Simulation summary

At the revPBE level, Pb2AlTaO6 (Fm-3m) shows a bulk modulus K of 163 GPa.
At the PET-OMAD-S (machine-learned potential) level, neutral silicon on the hafnium site (Si_Hf) in orthorhombic ordered Hf0.5Ti0.5Si2 (Amm2) (30-atom supercell, referenced to the pure elements) shows a ΔEf of 3.76 eV.
At the HSE06 level, a neutral tellurium vacancy (V_Te) (next to 2 Bi and 1 Sb) in a sheet of ordered BiSbSe0.5Te2.5 (calculated in a cell of 20 atoms) (remark: doubtful) shows an E_vac − E_VBM of 4.90 eV.
According to PBE, tetragonal TiNbO4 (I-4m2) has a cell length a of 3.924 Å, a lattice parameter c of 9.799 Å, a theoretical density of 4.507 g cm⁻³, an avg. NN distance rNN of 2.006 Å and a minimum nearest-neighbour distance of 2.004 Å.
According to vdW-DF-cx, a sheet of TaWS4 (Cm) (1 layer) (remark: doubtful: it includes the strain energy of another functional's geometry) has a formation energy from the elements of -1.03 eV atom⁻¹.
According to PBE, rock-salt YS (Fm-3m) has a DOS near EF (about ±0.2 eV) of 0.465 states/eV per atom and an average Fermi velocity of 8.564 10⁵ m/s.
According to r2SCAN, O substituting for F in BaZnAsF (P4/nmm) (25% O) has a theoretical largest energy gap near the Fermi level of 0.799 eV and a theoretical energy separation between the highest filled and lowest empty states of 0.000 eV.
At the PBE+D4 level, cubic CaSO4 (F-43m) (remark: doubtful: it includes the strain energy of another functional's geometry) shows a formation energy from the elements of -2.17 eV atom⁻¹. When CaSO4 (Cmcm) is measured, the formation enthalpy is -1434.5 kJ/mol (298 K, anhydrous).
According to SCAN, a neutral gallium vacancy (V_Ga) (4-fold site) in trigonal GaAlNAs (P3m1) (calculated in a cell of 32 atoms) has a DOS near EF (about ±0.4 eV) of 0.129 states/eV per atom.
At the PBE+D3(BJ) level, a two-dimensional (2D) nanosheet of monoclinic As2Se3 (C2/m) (1 monolayer) shows an avg. NN distance rNN of 2.524 Å, a geometric thickness (center to center of the outermost atoms) of 5.775 Å, a cell length a of 3.735 Å and a unit-cell parameter b of 9.352 Å.
According to PBE, hexagonal AlGaO3 (P63/mmc) has an average volume per atom of 10.1 A^3/atom.
At the PBE level, Cu substituting for Zn (site 2 of 2) in CdZnO2 (P3m1) (1 in 8) shows a substitution energy E_sub of 2.42 eV.
According to r2SCAN, hexagonal NbPbS2 (P63/mmc) has a cell length a of 3.380 Å and a lattice parameter c of 17.81 Å.
At the r2SCAN level, the (111) surface of Ba (Fm-3m) (10.7 Å film) shows an avg. NN distance rNN of 4.472 Å, a vertical distance between the film's topmost and bottommost nuclei of 7.228 Å and a minimum nearest-neighbour distance of 4.472 Å.
According to PET-OMat-S (machine-learned potential), rhombohedral AuInTe2 (R3m) has a lowest Γ-point phonon frequency excluding acoustic modes (imaginary reported as negative) of 27.66 cm^-1.
According to LDA, the (100) facet of orthorhombic ordered InSe0.5S0.5 (Pmn21) (t_film = 6.1 Å) has an E_vac − E_VBM of 5.42 eV.
At the PBE0@PBE level, the (001) facet of monoclinic KSbS2 (C2/c) (t_film = 11.7 Å) shows an E_vac − E_CBM of 2.71 eV.
According to PBE, nickel at the silver position (Ni_Ag) in monoclinic AgCd2CCl (Pm) (1/6 substitution) has a substitution energy E_sub of 0.11 eV.
According to PBE0, rhombohedral ordered AlP0.5As0.5 (R3m) has a theoretical band gap of 2.78 eV.
At the SevenNet-0 (machine-learned potential) level, L10 NiFe shows an average volume per atom of 11.3 A^3/atom. In experiments on NiFe (P4/mmm), the volume is 11.49 Å³/atom (diffraction).
According to revPBE+D3(BJ), the (110) facet of cubic Ba2AgSb (Fm-3m) (t_film = 14.8 Å) has an E_vac − E_CBM of 2.55 eV.
According to PBEsol, orthorhombic InHClF (Pmmm) has an average volume per atom of 20.1 A^3/atom.
According to PBEsol, the (0001) surface of dhcp Pd (P63/mmc) (11.3 Å film) has an electron work function of 5.39 eV. Experimentally, Pd (Fm-3m) has a work function of 5.12 eV (given as minus the chemical potential of the bulk metal).
At the PBE+D3(BJ) level, lead at the gallium position (Pb_Ga) in monoclinic ordered In0.75Ga0.25Se (Cm) (biaxial ε∥ = +1% on (10-10), doping level 1/4) (remark: doubtful: the moment doesn't fit the electron count, so bands are partly filled on this k-mesh) shows a cell spin magnetic moment of 0.630 μB and a maximum spin magnetic moment on a single atom of 0.063 μB.